With r²SCAN, we obtain for trigonal lithium yttrium zirconium nitride (Li2Y2Zr5N8) [#164] a calculated band gap of 0.00 eV. Calculations on trigonal Ba2C6O [#164] with r²SCAN yield a volume of 14.4 Å³/atom. With r²SCAN, we obtain for CsCaPO4 [I-4] a calculated band gap of 4.86 eV. With HSE06, we obtain for trigonal hafnium zinc arsenide (HfZnAs2) [#156] a density of 7.51 g/cm³. Calculations on monoclinic Ag3SiH2I3 [#11] with r²SCAN yield a density of 4.80 g/cm³, an energy above competing phases of 64 meV/atom and a cohesive energy of 2.55 eV/atom. With r2SCANh, we obtain for the neutral oxygen vacancy in tetragonal LiAlGeO4 [#91] (O-rich) a defect formation energy of 5.65 eV. With r²SCAN, we obtain for the (0 1 0) surface of orthorhombic tantalum cobalt gallium antimonide (Ta3Co3GaSb2) [#44] (no spin) a work function of 4.57 eV. With r²SCAN, we obtain for Ag2Te3O8 [P-1] a bulk modulus of 46 GPa. Calculations on the (001) surface of AcRhSi3 [C2/m] with r²SCAN yield a work function of 2.66 eV. Calculations on the hexagonal Ba7I2F12(0001) surface [#174] with r²SCAN yield a surface energy of 0.48 J/m2. Calculations on orthorhombic TlZnB5O10 [#72] with r²SCAN yield a volume of 10.1 Å³/atom. Calculations on the (0 1 1) surface of monoclinic barium neodymium rhenium oxide (Ba2NdReO6) [#12] with RPBE yield an adsorption energy of H by RPBE of -0.45 eV. With r2SCAN+rVV10, we obtain for alpha-NiMoO4 a bulk modulus of 148 GPa. With r²SCAN, we obtain for the trigonal Rb2BaSc9Hf6N18(0001) surface [#162] a work function of 2.54 eV. Calculations on SrZnF4 [I41/a] with r²SCAN yield a density of 4.41 g/cm³, an energy above competing phases of 17 meV/atom and a cohesive energy of 4.53 eV/atom. Calculations on GaAlN2 [Pna21] with HSE06 yield a calculated least direct gap of 4.44 eV. With HSE06, we obtain for orthorhombic indium gallium arsenide (InGaAs2) [#33] a calculated band gap of 0.81 eV. In experiments on Ga0.5In0.5As (alloy, F-43m), the band gap is 0.75 eV. Calculations on rhombohedral lanthanum lutetium oxide (LaLuO3) [#148] with HSE06 yield a calculated least direct gap of 4.92 eV, a calculated band gap with spin-orbit coupling of 4.89 eV, a density of 7.49 g/cm³ and an energy above competing phases of 40 meV/atom. Experimentally, LaLuO3 (Pnma) has an optical gap of 5.6 eV (at an unstated temperature, on a single crystal). Calculations on trigonal zirconium platinum gold boride (ZrPt27Au17B6) [#156] with LDA yield a net moment of 0.00 μB/atom. With r2SCAN+rVV10, we obtain for rhombohedral CdIn2Se3S [#166] a net moment of 0.00 μB/atom. With r²SCAN, we obtain for orthorhombic ZnAl4P2Se4 [#21] an energy of formation of -0.90 eV/atom. With a learned potential, on a structure that the potential relaxed and DFT didn't, we obtain for B5CN4 [I-4m2] a volume by a learned potential, on a structure that it relaxed and DFT didn't of 6.01 Å³ per atom, a formation energy by a learned potential, on a structure that it relaxed and DFT didn't of -0.964 eV per atom and an energy above rivals by a learned potential, on a structure that it relaxed and DFT didn't of 119 meV per atom. With r²SCAN, we obtain for the (0001) surface of LiCu3 [P63/mmc] an adsorption energy of whole CO2 in r2SCAN of -0.90 eV. Calculations on the (0001) surface of Ti2Cu12O [P-3] with r²SCAN yield a surface energy of 1.52 J/m2. Calculations on AgGeTeO6 [C2] with r²SCAN yield a net moment of 0.00 μB/atom. With HSE06, we obtain for NdTbGaAlO6 [P21] (remark: 4f levels left out) a calculated band gap of 6.83 eV. Calculations on the (0001) surface of WMo2C2O2 [R-3m] with r²SCAN yield a surface energy of 0.04 J/m2. Calculations on the monoclinic Cs2Cu4TiMoTe4Se4(0 0 1) surface [#5] with r²SCAN yield a surface energy of 0.16 J/m2. With r2SCAN+rVV10, we obtain for the (1 0 1) surface of tetragonal cadmium beryllium telluride (CdBe4Te5) [#119] (remark: may be polar) a surface energy of 0.58 J/m2. Calculations on LaHf2Os2 [I4/mmm] with r²SCAN yield a net moment of 0.00 μB/atom. Calculations on triclinic SrLa7Cr4Ru4O24 [#1] (transition: Curie) with r2SCAN fit to orders yield a mean-field Curie temperature by the fit to orders of 381 K, a Curie-Weiss temperature by the fit to orders of 345 K, a magnon bandwidth by the fit to orders of 198 meV and a spin-wave stiffness by the fit to orders of 479 meV Å². Calculations on triclinic Bi4Mo2O11(O2) [#1] with the RPA on parting layers (on PBEsol's orbitals, with r2SCAN+rVV10's spacing and relaxation) yield an exfoliation energy by the RPA of 27.5 meV/Å².